Q: What does HSE03 give for a 2D sheet of WMoSe$_{4}$ (biaxial strain ε$_{∥}$ = +1%)?
A: The theoretical E$_{g}$ is 1.83 eV.

Q: What does r²SCAN give for K$_{3}$FeSi$_{2}$O$_{7}$ in P6$_{3}$/mmc?
A: The net magnetic moment μ is 0.39 Bohr magnetons per atom.

Q: What does GGA-PBE give for Na2TiWO6 in R3 (-1.5% uniaxial strain along [11-20])?
A: The average volume per atom is 11.6 Å^3/atom.

Task: estimate the LDA result for LaB$_{2}$ in I4/mmm (lattice fixed to that of LaC$_{2}$).
Answer: DOS near E$_{F}$ (about ±0.2 eV) 0.430 states/eV per atom and average band velocity magnitude at E$_{F}$ 6.866 10⁵ m/s

Task: estimate the WC result for Cs$_{2}$CuAsBr$_{6}$ in P4/mmm.
Answer: E$_{f}$ -1.22 eV/atom

Q: What does GGA-PBEsol give for Mg$_{6}$S$_{3}$SeTe$_{2}$ in P3m1?
A: The hole conductivity effective mass (directional harmonic mean) is 0.495 mₑ.

Q: What does MACE-MPA-0 (machine-learned potential) give for PdNiGe$_{2}$ in Pmn2$_{1}$ (-0.5% [001] uniaxial strain)?
A: The average volume per atom is 15.1 Å^3/atom.

Task: estimate the PET-OMat-S (machine-learned potential) result for GaAlN$_{2}$ in R3m.
Answer: min. optical phonon freq. at Γ (imag. as negative) 179.1 cm⁻¹

Task: estimate the LDA result for InGa$_{3}$As$_{3}$Sb in Cm (+4.5% axial strain along [001] at fixed cross-section).
Answer: ΔE vs. the undeformed cell 17.20 meV/atom and uniaxial stress (+ tensile, − compressive) 4.630 GPa

Q: What does GGA-PBEsol give for Y2InGaO6 in R3 (+1.5% shear strain between [1-100] and [0001])?
A: The mean nearest-neighbour (NN) spacing is 2.075 Å, the minimum first-shell distance around Y is 2.162 Å and the longest Y–X distance (X = first-shell neighbor) is 2.372 Å.

Q: What does GW (G0W0 from LDA) give for Sr3SiSe in P3m1 (at 1 GPa)?
A: The theoretical E$_{g}$ is 1.13 eV.

Q: What does PET-OMAD-S+D3(BJ) (machine-learned potential) give for Sn$_{3}$Ge$_{3}$N$_{8}$ in P$\bar{6}$?
A: The E$_{f}$ is -0.04 eV/atom.

Task: estimate the EAM (force field) result for AgCuAl$_{2}$ in R3m (-2% biaxial strain parallel to (11$\bar{2}$0)).
Answer: ΔE vs. the undeformed cell 6.571 meV/atom and average in-plane stress (tensile positive) -3.332 GPa

Q: What does PET-OMAD-S (machine-learned potential) give for Al$_{4}$Sb$_{3}$P in P$\bar{4}$3m?
A: The Hill-averaged shear modulus G$_{H}$ is 29.54 GPa, the Young's modulus E in the Hill approximation is 75.64 GPa, the elastic stiffness c11 is 84.39 GPa, the elastic stiffness c12 is 43.89 GPa, the elastic stiffness c44 is 38.04 GPa and the polycrystalline Poisson's ratio ν (Hill average) is 0.280.

Task: estimate the r²SCAN result for IrCu$_{3}$Al$_{8}$ in C222 (+3% biaxial strain parallel to (001)).
Answer: unit-cell parameter a 5.006 Å, lattice parameter b 8.720 Å, c lattice constant 8.349 Å, crystal density 5.455 g cm⁻³, mean nearest-neighbour (NN) spacing 2.555 Å and minimum first-shell distance around Ir 2.503 Å

Q: What does PET-OMat-S (machine-learned potential) give for Al$_{2}$TaVO$_{8}$ in Cm (remark: without LO-TO splitting)?
A: The maximum zone-center phonon frequency (no LO-TO splitting) is 968 cm⁻¹.

Measurements on PbS (Fm-3m) find a volume of 26.15 Å³/atom (diffraction).
Task: estimate the r²SCAN result for galena (PbS) in Fm-3m.
Answer: average volume per atom 26.6 Å^3/atom

Task: estimate the PW91 result for Ge$_{3}$SiO$_{8}$ in P2/m (+2% biaxial strain parallel to (100)).
Answer: average electron effective mass 0.24 mₑ

Task: estimate the vdW-DF-cx result for Pb$_{2}$ZrHfO$_{6}$ in Pmm2.
Answer: average electron effective mass 0.34 mₑ

Q: What does GGA-PBE give for Ca$_{2}$MnCoO$_{6}$ in P4/mmm?
A: The DOS near E$_{F}$ (about ±0.2 eV) is 0.569 states/eV per atom, the degree of spin polarisation around E$_{F}$ is 0.35 % and the max. atomic spin moment m$_{s}$ is 2.382 μB.

Q: What does revPBE+D3(BJ) give for InGa7Se7S in P3m1 (+2% uniaxial strain along [11-20], other dimensions held)?
A: The theoretical E$_{g}$ is 0.63 eV.

Q: What does r2SCAN+rVV10 give for K$_{2}$AgVS$_{4}$ in Fddd?
A: The average electron effective mass is 4.64 mₑ.

Task: estimate the GGA-PBE result for CdHg$_{3}$Zn$_{2}$S$_{6}$ in P3m1.
Answer: theoretical direct band gap 0.209 eV

Q: What does HSE06 give for Mo$_{2}$STe$_{3}$ in Imm2 (+1% biaxial strain parallel to (010))?
A: The theoretical direct band gap is 0.866 eV.